{"formula": "C10H7Br2NO3S", "sg": "#2", "xc": "HSE06+D3", "unit cell dimension a [Å]": 4.832, "b [Å]": 7.330, "lattice parameter c [Å]": 18.14, "D_calc [g/cm3]": 2.042, "average nearest-neighbor distance ⟨d_NN⟩ [Å]": 1.268, "experiment": "a = 4.812, b = 7.383, c = 18.444 Å (single crystal, 293.1 K, single-crystal diffraction, on the paper's own axes)"}
{"formula": "SrSnSe2", "sg": "#8", "xc": "DFT (r2SCAN)", "unit cell dimension a [Å]": 6.234, "b [Å]": 6.172, "lattice parameter c [Å]": 6.233, "D_calc [g/cm3]": 5.044, "average nearest-neighbor distance ⟨d_NN⟩ [Å]": 2.868, "β (conventional cell) [°]": 90.19}